DFT results

At the WC level, PbSnTe2 in P4/mmm (+0.8% uniaxial strain along [001]) shows a cell volume per atom of 32.4 Å³/atom.
According to PET-OMat-S+D3(BJ) (machine-learned potential), SnCl$_4$ in C2/c, #15 has a cell volume per atom of 27.3 Å³/atom.
According to MEAM (force field), MnFe$_2$CoNi$_8$ in Pmm2, #25 (+1.6% biaxial strain in the (010) plane) has a cell volume per atom of 11.4 Å³/atom.
According to PW91, MgScGaSnN$_4$ in Pm, #6 (+3.6% biaxial strain in the (100) plane) has a cell volume per atom of 14.4 Å³/atom.
According to PBE, MgZn$_2$Te$_3$ in P3m1, #156 (at 2 GPa) has a cell volume per atom of 29.7 Å³/atom.
According to PBEsol, KCu$_2$TaSe$_4$ in Ama2, #40 (-1% biaxial strain in the (010) plane) has a cell volume per atom of 24.5 Å³/atom. In experiments on unstrained KCu2TaSe4 (Ama2), the volume is 25.52 Å³/atom (diffraction).
According to PBE+D3(BJ), ordered SnS$_{1.5}$Se$_{0.5}$ in P3m1, #156 has a cell volume per atom of 23.3 Å³/atom.
According to PET-OMat-S (machine-learned potential), monoclinic HfO$_2$ (+2% biaxial strain in the (001) plane) has a cell volume per atom of 11.9 Å³/atom. As measured, unstrained HfO2 (P21/c) has a volume of 11.53 Å³/atom (diffraction).
According to PET-OMat-S (machine-learned potential), Pb2Hg2SSe3 in Pm has a cell volume per atom of 30.2 Å³/atom.
According to PBEsol, BaPbZr$_2$O$_6$ in I4mm, #107 (-0.5% uniaxial strain along [100]) has a cell volume per atom of 14.6 Å³/atom.
At the PET-OMAD-S (machine-learned potential) level, Hf2SiN4 in Pm shows a cell volume per atom of 14.3 Å³/atom.
According to PBE, Lu$_2$MnIn$_8$ in P4/mmm, #123 has a cell volume per atom of 23.9 Å³/atom.
According to PBE, RuRh in Pm-3m has a cell volume per atom of 14.4 Å³/atom.
According to MACE-MPA-0 (machine-learned potential), Ge$_3$CO$_8$ in C2, #5 has a cell volume per atom of 13.3 Å³/atom.
According to PBEsol, Hf2VCN2 in Imm2 (remark: not the ground state; doubtful) has a cell volume per atom of 10.8 Å³/atom.
At the PBE+U level, Na2Co3TaO8 in P1 shows a cell volume per atom of 12.0 Å³/atom.
At the PBE level, Li$_2$Be$_2$CTe in P4mm, #99 (at 20 GPa) shows a cell volume per atom of 10.5 Å³/atom.
At the PET-MAD-S 1.6 (machine-learned potential) level, NbW in R-3m (at 12 GPa) shows a cell volume per atom of 16.3 Å³/atom.
According to PET-OMAD-S (machine-learned potential), Cd$_3$S$_2$Se in P3m1, #156 has a cell volume per atom of 25.8 Å³/atom.
According to PET-OMAD-S (machine-learned potential), Pt in Fm-3m (+2.4% biaxial strain in the (111) plane) has a cell volume per atom of 15.3 Å³/atom. When unstrained Pt (Fm-3m) is measured, the volume is 15.08 Å³/atom (diffraction).
According to MACE-MPA-0 (machine-learned potential), Ba$_2$PSbSe$_6$ in Fm$\bar{3}$m, #225 has a cell volume per atom of 28.4 Å³/atom.
At the PBEsol level, cotunnite-type BaH$_2$ shows a cell volume per atom of 17.5 Å³/atom. Experimentally, it has a volume of 18.54 Å³/atom (diffraction).
At the PBE level, wurtzite CdTe in P6$_3$mc, #186 shows a cell volume per atom of 35.9 Å³/atom. In experiments on CdTe (F-43m), the volume is 34.01 Å³/atom (diffraction).
According to CHGNet 0.3.0 (machine-learned potential), PbNdV$_2$O$_5$ in P4/mmm, #123 has a cell volume per atom of 13.9 Å³/atom.